{"formula": "B1 indium nitride", "xc": "PET-OMat-S (machine-learned potential)", "average volume per atom [A^3/atom]": 13.1, "experiment": "InN (P63mc): volume = 15.39 Å³/atom (diffraction)"}
{"formula": "wurtzite MgTe", "sg": "P63mc", "xc": "DFT (PBE)", "hole conductivity effective mass (directional harmonic mean) [mₑ]": 0.455}
{"formula": "CuVPCl", "sg": "Fmm2", "xc": "DFT (LDA)", "remark": "not the ground state; doubtful: it includes the strain energy of another functional's geometry", "heat of formation [eV atom⁻¹]": -0.25}
{"formula": "D022 niobium trialuminide", "case": "(001) plane strained biaxially by +2.25%", "xc": "MACE-MPA-0 (machine-learned potential)", "lowest zone-center optical phonon frequency (negative if imaginary) [cm-1]": 175.8}
{"formula": "TaNb₂C₃", "sg": "Immm", "case": "uniaxial strain ∥ [001]: -1.5%", "xc": "LAK", "DOS within ~0.2 eV of E_F [states/eV per atom]": 0.314}
{"formula": "Mn₂FeNi", "sg": "P4mm", "xc": "DFT (PBEsol)", "remark": "doubtful", "average volume per atom [A^3/atom]": 10.5}
{"formula": "CdZnSSe", "sg": "Pmm2", "case": "+1.2% uniaxial strain along [010]", "xc": "DFT (PBEsol)", "hole conductivity effective mass (directional harmonic mean) [mₑ]": 0.232, "energy difference ΔE with respect to the unstrained lattice [meV per atom]": 0.567, "uniaxial stress (+ tensile, − compressive) [GPa]": 0.747}
{"formula": "ordered Hf₀.₇₅Ti₀.₂₅N", "sg": "Cmmm", "xc": "DFT (PBE)", "average volume per atom [A^3/atom]": 11.2}
{"formula": "Y₂Fe₅Ni₅", "sg": "Amm2", "case": "(001) plane strained biaxially by +3%", "xc": "DFT (PBE)", "magnetic moment per atom [μB per atom]": 1.17}
{"formula": "Ti2SeS", "sg": "Pmm2", "case": "+2.4% biaxial strain in the (010) plane", "xc": "SevenNet-l3i5 (machine-learned potential)", "energy difference ΔE with respect to the unstrained lattice [meV per atom]": 13.19, "average in-plane stress (tensile positive) [GPa]": 5.297}
{"formula": "Al₅GaP₆", "sg": "P31m", "case": "+1.6% (0001) biaxial strain, out-of-plane dimension fixed", "xc": "DFT (PBEsol)", "computed band gap E_g [eV]": 1.63}
{"formula": "Cs₂TlFeF₆", "sg": "Fm3̄m", "xc": "DFT (LDA)", "lowest zone-center optical phonon frequency (negative if imaginary) [cm-1]": -40.98}